DFT results

Compound & Symmetry & System & Method & V/N [Å³ per atom] & experiment \\
\hline
NbVW2 & No. 225 & - & rev-vdW-DF2 & 16 & - \\
ordered Cd0.6Zn0.4S0.8Se0.2 & No. 160 & -1.5% axial strain in the [11-20] direction & BEEF-vdW & 25 & - \\
ordered YNi2SiAs0.5P0.5 & No. 38 & - & PET-OMat-S (machine-learned potential) & 15 & - \\
ordered CdTe0.75Se0.25 & No. 215 & - & DFT (PBEsol) & 33 & - \\
Hf3Au2 & No. 139 & - & optB86b-vdW & 20 & - \\
Ta5Ru & C2/m & - & DFT (r2SCAN) & 17 & - \\
ordered Ge0.25Si0.75 & No. 10 & biaxial ε∥ = -1.5%, (010) plane & GFN1-xTB (tight binding) & 22 & - \\
B3PSb2 & P3m1 & - & HISS+SOC & 16 & - \\
Ba3P2O2Se6 & No. 164 & biaxial ε∥ = -0.75%, (0001) plane & PET-OMat-S (machine-learned potential) & 29 & - \\
MgHfAg4 & No. 65 & 1.5 GPa & SevenNet-l3i5 (machine-learned potential) & 18 & - \\
Mg6Pd2Zn & No. 164 & - & DFT (r2SCAN) & 18 & - \\
Cu2InAlS2Se2 & P1 & - & TM & 21 & - \\
Zr6AlN & No. 148 & - & hybrid DFT (HSE06) & 20 & - \\
NiO & No. 166 & - & PBEsol+U & 9 & NiO (Fm-3m): volume = 9.12 Å³/atom (diffraction) \\
Au3In & No. 221 & - & mBEEF & 18 & Au3In (Pmmn): volume = 17.98 Å³/atom (diffraction) \\
zinc-blende GaAs & No. 216 & +1.2% axial strain in the [111] direction & hybrid DFT (HSE06) & 23 & unstrained GaAs (F-43m): volume = 22.59 Å³/atom (diffraction) \\
FePtNi10 & No. 12 & - & hybrid DFT (HSE06) & 12 & - \\
YRu2AsSi & No. 107 & - & MACE-MPA-0 (machine-learned potential) & 17 & - \\
Pd9Cd2In & No. 164 & - & DFT (PBEsol) & 16 & - \\
CsBr2 & C2/m & - & DFT (r2SCAN) & 45 & - \\
Ga2Se3 & No. 60 & - & DFT-LDA & 20 & Ga2Se3 (Cc): volume = 24.56 Å³/atom (diffraction) \\
Ga4P2AsSb & P3m1 & - & GFN1-xTB (tight binding) & 24 & - \\
TaMnCoGa & F-43m & - & DFT (r2SCAN) & 13 & - \\
ordered Cd0.125Mg0.875S0.625Se0.375 & No. 156 & - & DFT (PBEsol) & 24 & - \\
Sr2CaIn3Bi6 & C2/m & - & HISS+SOC & 31 & - \\
Be4CdTe5 & No. 119 & +1.6% axial strain in the [001] direction & DFT-LDA & 24 & - \\
Ag2GaBSe3S & No. 1 & - & DFT (r2SCAN) & 21 & - \\
InGaSe2I2 & Cm & -0.75% biaxial strain in the (010) plane & r2SCAN+D3(BJ) & 33 & - \\
Hf2B3C & No. 44 & - & DFT (r2SCAN) & 10 & - \\
SrGa2 & No. 191 & - & optB88-vdW & 26 & - \\
V5Mo & No. 12 & - & PET-OMat-S (machine-learned potential) & 14 & - \\
LaSb2O4Br & No. 123 & - & vdW-DF-cx & 17 & - \\